Simulation summary

Within PBE, monoclinic SnGe7Si4 in #8 ((010) plane strained biaxially by -2.25%) is found to have a distance from Si to its farthest first-shell neighbor of 2.535 Å and a (010) out-of-plane strain of 1.150 %.

Within PBEsol, rhombohedral Li2NiMn3O8 in #160 is found to have a largest on-site spin moment of 2.679 μ_B. When LiNi0.5Mn1.5O4 (cation-ordered cubic spinel, P4332) is measured, the ordered moment is 2.8 μB (for Mn, 5 K, neutron powder diffraction).

cubic Laves phase YAl2 ((001) plane strained biaxially by -1%) was studied in PBE, where its calculated electronic band gap equals 0.00 eV. In the lab, unstrained YAl2 (Fd-3m) shows a band gap of 0 eV (a metal, no gap).

VMnGa5 in Cmmm was studied in PBE, where its magnetic moment equals 0.38 Bohr magnetons per atom.

trigonal Mg4V2O9 in #165 was studied in r2SCAN, where its largest on-site spin moment equals 0.000 μ_B.

Within PBE, CaFe2S4 in Imma (on the lattice of CaFe2Se4) is found to have a magnetic moment of 0.00 Bohr magnetons per atom.

monoclinic Fe2WMoO8 in #3 was studied in PBE, where its magnetic moment equals 0.67 Bohr magnetons per atom.

Within TPSS, LaBiAl2O6 in I-42m (remark: doubtful: it includes the strain energy of another functional's geometry) is found to have a formation energy from the elements of -2.82 eV atom⁻¹.

Within PBE+D3(BJ), monoclinic Al4S3Se3 in #10 (-0.75% uniaxial strain parallel to [100]) (remark: doubtful) is found to have a hole effective mass mh* harmonically averaged over directions of 0.576 m0.

CaCd2P2 in P-3m1 was studied in PET-OMAD-S (machine-learned potential), where its mean atomic volume equals 21.6 A^3/atom. In experiments on CaCd2P2 (P-3m1), the volume is 22.28 Å³/atom (diffraction).

tetragonal Fe5Co4Pd in #83 was studied in PBEsol, where its density of states within about 0.2 eV of the Fermi energy equals 0.950 states/eV per atom, its DOS spin polarization near EF equals -69.96 % and its largest on-site spin moment equals 2.738 μ_B.

Within PBE, monoclinic H4MnO2BrCl in #8 is found to have a unit-cell edge length a of 8.388 Å, a b-axis lattice constant of 8.827 Å, a lattice parameter c of 3.857 Å, a D_calc of 2.494 g/cm³, a ⟨dNN⟩ of 1.410 Å and a lattice angle β of the conventional cell of 105.8 °.

monoclinic Na2AgAl3O6 in #15 was studied in r2SCAN+D3(BJ), where its mean atomic volume equals 9.7 A^3/atom.

BaCaZr2O6 in Cmmm was studied in SevenNet-l3i5 (machine-learned potential), where its formation energy from the elements equals -3.16 eV atom⁻¹.

Within PBEsol, rhombohedral GeSi5C2 in #160 ((0001) biaxial strain, ε∥ = +2%, ε⊥ = 0) is found to have a ⟨dNN⟩ of 2.090 Å, a shortest bond length from C to its first coordination sphere of 1.915 Å and a distance from C to its farthest first-shell neighbor of 2.028 Å.

rhombohedral Ti8C5 in #166 was studied in SCAN, where its calculated electronic band gap equals 0.00 eV.